Simulation summary

r2SCAN+U predicts that MnCrF<sub>5</sub> (C2/c, no. 15) has an atomic volume of 13 Å3/atom. As measured, MnCrF5 (C2/c) has a volume of 13.26 Å³/atom (diffraction). DFT (r2SCAN) gives the (118) facet of TiAl<sub>2</sub> (I4<sub>1</sub>/amd, no. 141) a work function Φ of 4.3 eV. DFT (r2SCAN) predicts that Co<sub>4</sub>H (P-3m1, no. 164) has a net magnetic moment μ of 1.4 μB per atom. r2SCAN's bands fitted to HSE06's (with spin-orbit coupling) predicts that K<sub>2</sub>Ni<sub>3</sub>Se<sub>4</sub> (Fddd, no. 70) (temperature: 600, bands: hse06, doping: 19) has a band gap E<sub>g</sub> used in the calculation (HSE06 including spin–orbit interaction, overlap counted as negative) of 1.64 eV. DFT (r2SCAN) predicts that Ga2Ti5N3 (R-3m) has a theoretical density of 5.72 g/cm^3, an energy relative to competing phases of 13 meV per atom, a cohesive energy (E<sub>coh</sub>) of 5.79 eV atom⁻¹ and a N(E<sub>F</sub>) of 0.56 per eV per atom. DFT (r2SCAN) predicts that Y<sub>2</sub>OsC<sub>2</sub> (Pnma, no. 62) has a formation energy per atom of -0.5 eV atom⁻¹. DFT (r2SCAN) predicts that Ag<sub>2</sub>CdSiTe<sub>3</sub>Se (Cm, no. 8) has an ion-clamped dielectric constant of 8.81. r2SCAN+rVV10 predicts that BaCaBr4 (P2/c) has a formation energy per atom of -2.4 eV atom⁻¹. DFT (r2SCAN) predicts that Hf<sub>2</sub>Mn<sub>3</sub>Ge (P6<sub>3</sub>/mmc, no. 194) has a largest atom-resolved magnetic moment of 3.15 μB, a magnetization of 0.00 T, a magnitude of the spin polarization at the Fermi level of 0.00 % and a ferromagnetic stabilization energy relative to the lowest competing magnetic order of -75 meV per magnetic atom. DFT (r2SCAN) gives Pu<sub>2</sub>Sn (P6<sub>3</sub>/mmc, no. 194) a largest atom-resolved magnetic moment of 5.58 μB, a magnetization of 1.68 T, a magnitude of the spin polarization at the Fermi level of 99 % and a ferromagnetic stabilization energy relative to the lowest competing magnetic order of 62 meV per magnetic atom. DFT (r2SCAN) predicts that the (311) facet of MgCr<sub>2</sub>Te<sub>4</sub> (Fd-3m, no. 227) (remark: may be polar) has a surface formation energy of 0.6 J/m2. DFT (r2SCAN) gives the (0001) facet of Hf<sub>5</sub>Si<sub>3</sub>N (P6<sub>3</sub>/mcm, no. 193) a surface formation energy of 2.2 J/m2. DFT (r2SCAN) predicts that LaGeSb (Cmcm, no. 63) has a r2SCAN resistivity of a square wire of width 8 nm at 300 K of 30.5 μΩ-cm. DFT (r2SCAN) gives PbAu<sub>3</sub>O<sub>6</sub> (C2/m, no. 12) (remark: the magnetic order is undecided) a largest atom-resolved magnetic moment of 0.11 μB, a magnetization of 0.00 T and a ferromagnetic stabilization energy relative to the lowest competing magnetic order of -3 meV per magnetic atom. DFT (r2SCAN) predicts that Y<sub>2</sub>S (P4/nmm, no. 129) has a root-mean-square band velocity at E<sub>F</sub> of 4.26 10⁵ m/s, an a-axis plasma frequency of 2.92 eV, a plasma frequency ω<sub>p</sub> along b of 2.92 eV and a plasma frequency for light polarized along c of 1.10 eV. Boltzmann equation in the hybrid HSE06, with Pt's mass set to 40 predicts that ZnPt<sub>3</sub>O<sub>6</sub> (Cmmm, no. 65) (temperature: 300, mass of: Pt, mass: 40.0) has a wave-like tunneling fraction of κ<sub>L</sub> at 300 K from the HSE06 Boltzmann transport equation with one element's atomic mass altered of 2.00 %, a four-phonon scattering fraction for heat-carrying phonons at 300 K (BTE, HSE06, one element's mass changed) of 12.9 %, a MFP above which phonons carry half of the heat at 300 K (HSE06 Boltzmann transport, mass of one element altered) of 17.6 nm, an a-axis lattice thermal conductivity at 300 K (BTE, HSE06, atomic mass of one element modified) of 17.72 W/(m·K), a BTE-calculated LTC along the b axis at 300 K using the HSE06 hybrid functional with one element assigned a different mass of 11.51 W/(m·K) and a κ<sub>lat</sub>,c (300 K, BTE, HSE06, mass substitution on one element) of 25.65 W/(m·K). r2SCAN+U gives LiCoPO<sub>4</sub> (Cc, no. 9) a d<sub>33</sub>,max of 6.55 pC/N, a highest longitudinal piezoelectric stress constant of 0.42 C/m2, a largest transverse piezoelectric stress coefficient e<sub>31</sub>,f of a film clamped in plane of 0.44 C/m2, a hydrostatic piezoelectric charge coefficient of 0.6 pC/N and a largest shear component of the piezoelectric tensor d<sub>ij</sub> of 11.1 pC/N. DFT (r2SCAN) predicts that ScZnAl<sub>2</sub> (P4/mmm, no. 123) has a formation energy per atom of -0.4 eV atom⁻¹. DFT (r2SCAN) gives YTaGe (P4/nmm) a theoretical density of 8.98 g/cm^3, an energy relative to competing phases of 4 meV per atom, a cohesive energy (E<sub>coh</sub>) of 6.02 eV atom⁻¹ and a N(E<sub>F</sub>) of 0.31 per eV per atom. DFT (r2SCAN) predicts that the (001) facet of wadsleyite (Mg<sub>2</sub>SiO<sub>4</sub>) has an IP of 7.0 eV. DFT (r2SCAN) gives Ba<sub>2</sub>La<sub>2</sub>ZnW<sub>2</sub>O<sub>12</sub> (R-3, no. 148) a theoretical density of 7.60 g/cm^3, an energy relative to competing phases of 4 meV per atom and a cohesive energy (E<sub>coh</sub>) of 6.31 eV atom⁻¹. r2SCAN+rVV10 predicts that the (310) facet of Ac<sub>3</sub>Zn<sub>2</sub>Si<sub>4</sub> (C2/m, no. 12) has a surface formation energy of 1.1 J/m2. DFT (r2SCAN) gives Co<sub>4</sub>Be<sub>3</sub>B (P4/mmm, no. 123) a width of the energy window where the principal components of Re ε differ in sign of 0.00 eV, a C* value in CIELAB colour space of 2, a color coordinate L* of 77.1, an a* value of -1, a b* of 2 and a lowest principal plasma energy of 3.93 eV. DFT (r2SCAN) gives AgSn<sub>4</sub> (Ccce, no. 68) a theoretical density of 7.54 g/cm^3, an energy relative to competing phases of 150 meV per atom, a cohesive energy (E<sub>coh</sub>) of 3.03 eV atom⁻¹ and a N(E<sub>F</sub>) of 0.45 per eV per atom. DFT (r2SCAN) predicts that ScPd5Sb (P4/mmm) has a formation energy per atom of -0.7 eV atom⁻¹. DFT (r2SCAN) gives the (110) facet of CuGaSeS (I2<sub>1</sub>2<sub>1</sub>2<sub>1</sub>, no. 24) a surface formation energy of 0.5 J/m2. DFT (r2SCAN) gives Ti<sub>3</sub>GeO<sub>8</sub> (P2/m, no. 10) a theoretical density of 4.70 g/cm^3, an energy relative to competing phases of 15 meV per atom and a cohesive energy (E<sub>coh</sub>) of 6.32 eV atom⁻¹. DD-RSH-CAM with spin-orbit coupling gives Tl<sub>2</sub>Te<sub>3</sub> (C2/c, no. 15) an offset of the lowest direct gap above the band gap calculated with DD-RSH-CAM of 0.15 eV. Meep, on r2SCAN predicts that Fe<sub>4</sub>Ni<sub>15</sub>Al (P4/mmm, no. 123) has a photomask dense-line image contrast of 95.3 % and a two-pitch best-focus delta of the mask of 7.6 nm. DFT (r2SCAN) predicts that MnFe<sub>2</sub>Ge<sub>2</sub> (Pmma, no. 51) has a theoretical density of 7.36 g/cm^3, an energy relative to competing phases of 65 meV per atom, a cohesive energy (E<sub>coh</sub>) of 4.11 eV atom⁻¹ and a N(E<sub>F</sub>) of 0.45 per eV per atom. r2SCAN+rVV10 predicts that Cu<sub>2</sub>ZnSiSe<sub>3</sub>S (P1, no. 1) has a modulus of rigidity (G) of 33 GPa and a Young modulus of 87 GPa. GW (G0W0@r2SCAN) predicts that NaScS<sub>2</sub> (R-3m, no. 166) has a calculated energy band gap of 3.5 eV.